Computed values

When HfOS (P2_13) (+3% uniaxial deformation along [001], cell otherwise fixed) is calculated with r²SCAN, the energy difference ΔE with respect to the unstrained lattice is 9.535 meV/atom and the uniaxial stress σ (positive in tension) is 6.519 GPa. When TaS2 (P-6m2) is calculated with HSE06+D3(BJ), the mean density of states in a window of roughly ±0.4 eV centred on EF is 0.511 states/eV per atom. When ZrCu4Cd (F-43m) (fixed ZrCu4Zn cell) is calculated with PET-OMat-S (machine-learned potential), the longitudinal wave velocity of the polycrystalline aggregate is 5.180 km s⁻¹, the vt (polycrystal) is 2.712 km s⁻¹ and the θD from elastic constants is 375.8 K. We ran SG4 on LaBi2 (Cmmm) and found that its mean density of states in a window of roughly ±0.2 eV centred on EF is 0.527 states/eV per atom. We ran HSE06 on AlB4N3As2 (R3m) and found that its calculated band gap is 0.0 eV. When Ruddlesden–Popper Sr4Cr3O10 (ε_biax = -1.6% in the (001) plane) is calculated with r²SCAN (remark: not the ground state), the net magnetization is 0.4 μ_B/atom. We ran PET-MAD-S 1.6 (machine-learned potential) on ordered SnS0.2Te0.8 (C2/m) and found that its Voigt–Reuss–Hill shear modulus is 20.96 GPa, its isotropic Young's modulus in the Voigt–Reuss–Hill (VRH) scheme is 53.56 GPa, its Poisson's ratio (Hill) is 0.278, its longitudinal wave velocity of the polycrystalline aggregate is 3.339 km s⁻¹, its vt (polycrystal) is 1.852 km s⁻¹ and its θD from elastic constants is 195.8 K. We ran r²SCANh on InP and found that its calculated band gap is 1.6 eV. Experiment gives it a band gap of 1.34 eV (298 K). When ordered GaSi0.5Ge0.5O3 (P31m) (at p = 12 GPa) is calculated with DSH, the calculated band gap is 6.9 eV. We ran r²SCAN on TaW3Cu2 (Cmmm) (-1.5% strain applied along the [010] axis) and found that its mean density of states in a window of roughly ±0.2 eV centred on EF is 0.647 states/eV per atom, its energy difference ΔE with respect to the unstrained lattice is 2.619 meV/atom and its uniaxial stress σ (positive in tension) is -3.693 GPa. We ran HSE06+BSE on BaBF5 (Pmn21) (+1.5% biaxial strain in the (001) plane) and found that its ground-state direct-exciton binding energy is 2.076 eV, its first bright exciton energy EX is 7.703 eV and its BSE refractive index at 589 nm is 1.508. When ZrW2MoC4 (C2/m) is calculated with MACE-MPA-0 (machine-learned potential) (remark: without LO-TO splitting), the highest phonon wavenumber at q = 0 (without LO–TO splitting) is 627 cm^-1. We ran HISS on Y5SiS4 (I4/m) and found that its calculated band gap is 0.0 eV. We ran r²SCAN on Ti2PtAl3 (P63/mmc) (+3% biaxial strain in the (0001) plane) (remark: doubtful) and found that its net magnetization is 0.5 μ_B/atom. We ran LDA on Mn2Ga2S5 (P-3m1) (FM state) and found that its net magnetization is 1.0 μ_B/atom. We ran rVV10 on C10H10Br2O2 (Cc) (at 2 GPa) and found that its directionally averaged hole effective mass (harmonic mean) is 2.102 m_0. We ran r²SCAN on TaPd3Si5 (Imm2) and found that its volumetric mass density is 7.123 g/cm^3, its ⟨dNN⟩ is 2.489 Å, its cell parameter a is 4.074 Å, its lattice parameter b is 13.07 Å, its c-axis lattice parameter is 5.607 Å and its average Pd-site bond length (8 nearest neighbors) is 2.537 Å. When Pt2ZnGa2 (P-3m1) is calculated with PET-OMat-S (machine-learned potential), the heat of formation is -0.6 eV/atom. When BaLa2Se3 (P-3m1) is calculated with HSE06 (remark: doubtful: it includes the strain energy of another functional's geometry), the heat of formation is -2.2 eV/atom. When ordered Mg0.25Cd0.75Se0.25Te0.75 (Amm2) is calculated with PBEsol, the heat of formation is -0.5 eV/atom. When CoNiSi2 (P2_1) (ε_biax = +2.4% in the (010) plane) is calculated with PBEsol (remark: doubtful: the average over energy may be far from the value at the Fermi level itself, and can even change the other way), the mean density of states in a window of roughly ±0.2 eV centred on EF is 0.410 states/eV per atom. We ran rev-vdW-DF2 on SnSi4C3Ge2 (Imm2) (ε_biax = +1% in the (100) plane) and found that its mean density of states in a window of roughly ±0.2 eV centred on EF is 0.170 states/eV per atom, its energy difference ΔE with respect to the unstrained lattice is 0.846 meV/atom and its average in-plane stress (σxx + σyy)/2 (tensile > 0) is 0.943 GPa. When C28H18N2O2 (P2_1/c) is calculated with MN15, the calculated Eg (direct) is 2.640 eV. As measured, C28H18N2O2 (P21/c) has an optical gap of 1.7 eV (film, UV-vis absorption edge). We ran r²SCANh on BeTe (F-43m) (+6.75% shear strain between [110] and [001]) and found that its calculated band gap is 2.4 eV. As measured, unstrained BeTe (F-43m) has a band gap of 2.8 eV (indirect).